Pd₂AuSn₂ (P3̄m1) was studied in HISS+SOC, where its DOS within ~0.2 eV of EF equals 0.262 states/eV per atom.
Within PBEsol, PbMgSSe (C2/m) (remark: without LO-TO splitting) is found to have a maximum zone-center phonon frequency (no LO-TO splitting) of 313 cm⁻¹.
NbTiMoS₆ (P3m1) was studied in LDA (remark: doubtful: it includes the strain energy of another functional's geometry), where its E_f equals -1.2 eV atom⁻¹.
Within HSE06, LT-TiPtGe (-0.8% biaxial strain parallel to (001)) is found to have a volume per atom of 17 Å3/atom.
RbScO₂ (P6₃/mmc) (+2% [11̄00] uniaxial strain, lateral dimensions fixed) was studied in CAM-B3LYP (remark: without LO-TO splitting), where its maximum zone-center phonon frequency (no LO-TO splitting) equals 612 cm⁻¹.
Ba2Cl5 (Ibam) was studied in r²SCAN, where its DOS within ~0.4 eV of EF equals 0.225 states/eV per atom.
Within r²SCAN, Au₂HgSnTe₄ (I4̄2m) is found to have a DOS within ~0.2 eV of EF of 0.100 states/eV per atom.
NaScBi₂O₆ (R3) was studied in PBEsol (remark: doubtful), where its average ε∞ equals 6.863 and its directionally averaged long-wavelength refractive index equals 2.620.
CaZnAsF (P4/nmm) was studied in r²SCAN, where its volume per atom equals 17 Å3/atom.
cubic perovskite strontium metasilicate (at 15 GPa) was studied in PBEsol+D3, where its volume per atom equals 9 Å3/atom. In experiments on SrSiO3 (C2/c) at ambient pressure, the volume is 14.92 Å³/atom (293 K, diffraction).
Within MS-PBEl, NaInGeO₄ (I4̄) (remark: doubtful: it includes the strain energy of another functional's geometry) is found to have an E_f of -1.6 eV atom⁻¹.
Within LDA, Ge₃C (P3m1) (-1.6% biaxial strain parallel to (101̄0)) is found to have a volume per atom of 17 Å3/atom.
InGaPSb (Pmm2) (+2% biaxial strain parallel to (100)) was studied in r²SCAN (remark: without LO-TO splitting), where its maximum zone-center phonon frequency (no LO-TO splitting) equals 295 cm⁻¹.
Ti₂Zn (P6₃/mmc) was studied in HISS, where its theoretical band gap equals 0.0 eV.
Within PBEsol, Co5Al4Ge (P4/mmm) is found to have a crystallographic density Dx of 6.947 g/cm³, a nearest-neighbor distance averaged over all atoms of 2.440 Å, a lattice parameter a of 2.833 Å, a c-axis lattice parameter of 14.16 Å and a ⟨dNN⟩ (Ge site, 8-fold coordination) of 2.426 Å.
HfNbZn₆ (P4/mmm) was studied in PET-OMat-S (machine-learned potential), where its E_f equals -0.2 eV atom⁻¹.
TiNbZn₂ (P4/mmm) ([100] axis strained uniaxially by -2%) was studied in HSE12, where its DOS within ~0.2 eV of EF equals 0.426 states/eV per atom, its average Fermi velocity equals 5.685 10⁵ m/s, its strain energy equals 2.649 meV per atom and its axial stress under uniaxial loading (tensile positive) equals -2.639 GPa.
Within HSE06+D3(BJ), BiSb3Se6 (Cm) is found to have a theoretical band gap of 0.4 eV.
Within PBEsol+D3, wurtzite CdS (P63mc) (+1.5% biaxial strain in the (0001) plane) is found to have a strain energy of 3.194 meV per atom and an average in-plane stress (tensile positive) of 1.347 GPa.
Sc2Pd2HgAu (Amm2) was studied in PBEsol, where its wavenumber of the lowest-lying optical phonon at the Brillouin zone centre (negative if imaginary) equals 31.41 cm⁻¹.
Within r²SCAN, InGa2Al3P6 (P-4m2) is found to have a lattice parameter a of 3.912 Å, a c-axis lattice parameter of 16.62 Å, a crystallographic density Dx of 3.401 g/cm³, a nearest-neighbor distance averaged over all atoms of 2.383 Å, a shortest Ga nearest-neighbour distance of 2.378 Å and a d_max from Ga to its first coordination shell of 2.378 Å.
PtAg₈ (I4/mmm) was studied in r²SCAN, where its E_f equals 0.0 eV atom⁻¹.
Within HSE06, Ba4SiP (P4/mmm) is found to have a wavenumber of the lowest-lying optical phonon at the Brillouin zone centre (negative if imaginary) of 33.27 cm⁻¹.
InB₃AsSb₃ (P3m1) was studied in PET-MAD-S 1.6 (machine-learned potential), where its E_f equals 0.3 eV atom⁻¹.